PBEsol predicts that ordered HgS0.5Se0.5 (P3m1, #156) has an energy relative to the Cm ordering of 1.740 meV/atom.

PET-MAD-S 1.6+D3(BJ) (machine-learned potential) predicts that ordered Mg2Si0.5Ge0.5 (P4/mmm, #123) (+3% uniaxial strain along [100], other dimensions held) has a lowest zone-center optical phonon frequency (negative if imaginary) of 140.2 cm-1.

r2SCAN predicts that Ag2PbGeTe4 (Ama2) has a cell volume per atom of 31.7 Å3/atom.

Experiment gives Cu2V2O7 (Fdd2) an ordered moment of 0.93 μB (for Cu, neutron diffraction). rSCAN predicts that copper pyrovanadate (C2/m, #12) has a largest local magnetic moment (spin contribution) of 0.609 μB.

PBE gives RbYMo2O6 (P4/mmm, #123) a ΔEf of -2.14 eV atom⁻¹.

PET-OMat-S (machine-learned potential) predicts that ordered Cd0.5Zn0.5Te (P-4m2, #115) (-2.4% biaxial strain in the (110) plane) has an elastic strain energy of 5.803 meV/atom and an average of the two in-plane principal stresses (tension taken as positive) of -1.210 GPa.

PET-OMat-S+D3(BJ) (machine-learned potential) gives GeSiP2 (P3m1) a cell volume per atom of 22.8 Å3/atom.

r2SCAN gives WMo3 (Cmmm) (-3% uniaxial strain along [010]) a lowest zone-center optical phonon frequency (negative if imaginary) of 98.15 cm-1.

PBE+SOC gives Ti2PdAu (Pmm2, #25) (+1.5% uniaxial strain along [001]) a calculated energy band gap of 0.00 eV.

PET-MAD-S 1.6 (machine-learned potential) predicts that indium monotelluride-II has a Hill-averaged shear modulus GH of 14.83 GPa, a Young's modulus E in the Hill approximation of 39.64 GPa, a second-order elastic constant C11 of 72.26 GPa, a second-order elastic constant C12 of 24.43 GPa and a second-order elastic constant C44 of 10.66 GPa.

PBE predicts that YInN2 (P4/nmm) (-0.75% biaxial strain in the (001) plane) (remark: doubtful) has a one-third of the trace of the high-frequency dielectric tensor of 10.05.

PBE gives CoNiGeSi (P4mm, #99) (remark: doubtful: it includes the strain energy of another functional's geometry) a ΔEf of -0.27 eV atom⁻¹.

SCAN predicts that PdCoB (Fmmm) has an average DOS within approximately ±0.2 eV of the Fermi level of 0.338 states/eV per atom, a spin polarization near the Fermi level of -23.12 % and a largest local magnetic moment (spin contribution) of 1.635 μB.

PBEsol predicts that B2 BeNi (+0.8% biaxial strain in the (001) plane) has a cell volume per atom of 8.7 Å3/atom.

LDA gives Li2BiNbSe6 (P4/m) an average DOS within approximately ±0.2 eV of the Fermi level of 0.360 states/eV per atom.

LDA predicts that ordered VSi0.5Ge0.5 (Pmmm, #47) has a cell volume per atom of 13.0 Å3/atom.